- Bi<sub>2</sub>VZr<sub>3</sub>Ti<sub>3</sub> (No. 189): DFT-PBEsol formation energy from the elements -0.26 eV atom⁻¹
- Sn<sub>2</sub>Ba (No. 191): DFT-PBEsol volume per atom 34.2 Å³ per atom [experiment: Sn2Ba (P-3m1): volume = 34.65 Å³/atom (293 K, diffraction)]
- Sr2Cu2Cr2TeS5 (Pm): DFT-PBEsol lowest Γ-point phonon frequency excluding acoustic modes (imaginary reported as negative) 61.81 cm-1
- Cu<sub>4</sub>Si (No. 87): r2SCAN+D3(BJ)-ATM formation energy from the elements -0.06 eV atom⁻¹
- ZnCu<sub>2</sub>GeSTe<sub>3</sub> (No. 38): SOGGA11 (remark: doubtful: it relaxed to a cell whose proportions differ from the given one's by over 8%) density of states N(E) averaged over approximately E<sub>F</sub> ± 0.4 eV 0.367 states/eV per atom
- P (phosphorus) (No. 166), at a pressure of 6 GPa: rVV10 volume per atom 19.9 Å³ per atom [experiment: P (Cmce) at ambient pressure: volume = 19.03 Å³/atom (293 K, diffraction)]
- Cu<sub>2</sub>Sc<sub>2</sub>Ba<sub>3</sub>O<sub>5</sub>S<sub>2</sub> (No. 139), -1% biaxial strain parallel to (110): DFT-HSE06 calculated VBM–CBM gap 2.96 eV [experiment: unstrained Cu2Sc2Ba3O5S2 (I4/mmm): band gap = 3.24 eV (powder, diffuse reflectance)]
- Fe<sub>6</sub>CoCr (No. 139): DFT-PBEsol (remark: doubtful) density of states N(E) averaged over approximately E<sub>F</sub> ± 0.2 eV 0.911 states/eV per atom, DOS spin polarization near E<sub>F</sub> -44.04 %, maximum site-projected spin moment 2.325 Bohr magnetons, magneto-crystalline anisotropy energy per atom (positive values indicate an easy axis) -0.009 meV/atom, magneto-crystalline anisotropy energy (MAE) per volume (positive values favour an easy axis) -0.140 MJ/m³, orbital moment m<sub>orb</sub> of the most strongly magnetic element 0.045 Bohr magnetons